crystal & space group & system & theory & result & observed \\
\hline
Ga5PSb4 & I-4 & - & LDA & harmonic mean of the directional hole effective masses 0.066 m₀ & - \\
Ca₃SiO & #74 & on the lattice of Sr3SiO & HSE06 & computed direct band gap 0.897 eV & unstrained Ca3SiO (Imma): band gap 0.87 eV (powder, diffuse reflectance) \\